DFT results

WC run on RbSrSb (P4/nmm, no. 129) (remark: without LO-TO splitting) finished: maximum zone-center phonon frequency (no LO-TO splitting) = 139 cm⁻¹
DFT (PBEsol) run on KSeO2Cl (P21/m, no. 11) finished: θ_D^el = 142.0 K
r2SCAN meta-GGA run on SbNO (P32, no. 145) finished: calculated band-gap energy = 1.37 eV
r2SCAN+rVV10 run on SnTeH2 (R-3m, no. 166) finished: density of electronic states g(E) within roughly 0.2 eV on either side of the Fermi level = 0.384 states/eV per atom
HSE06 hybrid DFT run on Cd2ZnSe2Te (I-4m2, no. 119) finished: volume = 28.8 Å³ per atom
SCAN+rVV10 run on Ga3AlNSb3 (Pmm2, no. 25) finished: volume = 23.5 Å³ per atom
r2SCAN+rVV10 run on MoN2 (P63/mmc, no. 194), uniaxial [11-20] strain of -1.2% finished: E_strained − E_unstrained = 2.157 meV/atom, uniaxial normal stress (compression negative) = -5.852 GPa
r2SCAN meta-GGA run on Li2InAlSe2S2 (C2, no. 5) finished: ⟨ε_∞⟩ = 4.672, orientationally averaged refractive index in the long-wavelength limit = 2.162
HSE06 hybrid DFT run on Ga2GeS (I-42d, no. 122) finished: E_form = -0.36 eV per atom
DFT (PBEsol) run on TiCu2Ir (Pmm2, no. 25) finished: volume = 13.2 Å³ per atom
r2SCAN meta-GGA run on Mo2Ru (Fd-3m) finished: E_form = 0.35 eV per atom
HSE06 hybrid DFT run on MgInAl (Imma, no. 74) finished: volume = 22.5 Å³ per atom
DFT-LDA run on PbS2 (P63mc, no. 186) (remark: doubtful: it relaxed to a cell whose proportions differ from the given one's by over 8%) finished: volume = 22.4 Å³ per atom
r2SCAN meta-GGA run on RbCa2Cl5 (Immm), at 4.5 GPa finished: maximum first-shell bond length around rubidium = 3.412 angstrom, ΔV/V_0 = -11.42 %
HISS+SOC run on Sc6SbAs2Se3 (C2/m, no. 12) finished: calculated band-gap energy = 0.00 eV
HSE06 hybrid DFT run on HfMoCN (P31m, no. 157) finished: density of electronic states g(E) within roughly 0.4 eV on either side of the Fermi level = 0.336 states/eV per atom
B3LYP run on SnPb2SiO8 (C2/m, no. 12) finished: volume = 12.0 Å³ per atom
SCAN run on BaZn2Ge2 (Fmmm, no. 69) finished: density of electronic states g(E) within roughly 0.2 eV on either side of the Fermi level = 0.200 states/eV per atom
PET-MAD-S 1.6+D3(BJ) (machine-learned potential) run on AgSbS (C2/m), at 1.5 GPa finished: volume = 22.6 Å³ per atom
SevenNet-l3i5 (machine-learned potential) run on InBiO4 (Cmmm, no. 65), biaxial ε_∥ = +1.5%, (001) plane (remark: without LO-TO splitting) finished: maximum zone-center phonon frequency (no LO-TO splitting) = 583 cm⁻¹
DFT (PBEsol) run on MgCd2S3 (Immm, no. 71) finished: calculated smallest valence-to-conduction band gap at the same k-point = 0.660 eV
HSE06 hybrid DFT run on Sc4InN2S (P-6m2, no. 187) (remark: doubtful: it includes the strain energy of another functional's geometry) finished: E_form = -1.66 eV per atom
DFT (PBEsol) run on Cs3KAu2AsP (Pm, no. 6), biaxial ε_∥ = -1%, (001) plane (remark: without LO-TO splitting) finished: maximum zone-center phonon frequency (no LO-TO splitting) = 297 cm⁻¹
MS2 run on BaCd2AgGe (I4mm, no. 107) finished: density of electronic states g(E) within roughly 0.2 eV on either side of the Fermi level = 0.369 states/eV per atom
BLYP run on CuAgAl2O4 (I-4) finished: volume = 12.7 Å³ per atom
r2SCAN meta-GGA run on Ti2TaBi (P4/mmm, no. 123) finished: density of electronic states g(E) within roughly 0.2 eV on either side of the Fermi level = 0.764 states/eV per atom, Fermi velocity averaged over the Fermi surface = 3.367 10⁵ m/s
DFT (PBEsol) run on Hf4AlSnC2 (P-6m2) finished: density of electronic states g(E) within roughly 0.2 eV on either side of the Fermi level = 0.303 states/eV per atom, Hill shear modulus = 104.2 GPa, VRH-averaged elastic modulus E = 252.9 GPa, C11 = 285.8 GPa, C12 = 72.80 GPa, C13 = 85.69 GPa
r2SCAN meta-GGA run on InAlSb2 (Pmmn, no. 59) finished: density of electronic states g(E) within roughly 0.2 eV on either side of the Fermi level = 0.366 states/eV per atom
MACE-MPA-0 (machine-learned potential) run on Sr4PbTe5 (I4/m) finished: minimum optical phonon frequency ω_min at the Γ point (imaginary modes negative) = 34.19 cm⁻¹
r2SCAN meta-GGA run on Si3Sn (Pm-3m, no. 221) finished: crystal density = 4.652 g/cm3, average nearest-neighbor distance = 2.948 angstrom, length of lattice vector a = 4.169 angstrom, mean Si-site bond distance (CN = 12) = 2.948 angstrom
DFT (PBEsol) run on L10 FePt (P4/mmm), +3% uniaxial strain along [100] finished: net spin moment = 1.64 μB/atom; vs measured: unstrained FePt (P4/mmm): net moment = 1.7 μB/atom
HSEsol run on ReTiB2 (Amm2, no. 38) finished: density of electronic states g(E) within roughly 0.2 eV on either side of the Fermi level = 0.319 states/eV per atom, Fermi velocity averaged over the Fermi surface = 6.029 10⁵ m/s